According to TPSS, lithium yttrium oxide (LiYO2) (P4/nmm) has a calculated smallest direct gap of 1.575 eV.
According to r2SCAN+D3(BJ), ordered GaSe0.75S0.25 (P6_3mc) has a calculated smallest direct gap of 1.545 eV.
According to optB86b-vdW, ordered Ga0.4Sc0.6N (C2/m) has a calculated smallest direct gap of 1.501 eV.
In the lab, unstrained Si (Cmcm) shows a smallest direct gap of 1.39 eV (powder, optical absorption edge). According to B3PW91, open-framework Si (Si24) (Cmcm) (+3.38% shear strain between [010] and [100]) has a calculated smallest direct gap of 1.567 eV.
According to MS1, ordered Ga0.4In0.6N (C2/m) has a calculated smallest direct gap of 1.335 eV.
At the r²SCAN level, zirconium titanium palladium silicide (ZrTiPd2Si2) (R3m) shows a calculated smallest direct gap of 1.367 eV.
At the LAK level, CaMg2As2O8 (R-3) shows a calculated smallest direct gap of 4.555 eV.
At the PBEsol level, Ba2Sr4N3H3 (C2/m) (+0.5% biaxial strain parallel to (010)) shows a calculated smallest direct gap of 1.732 eV.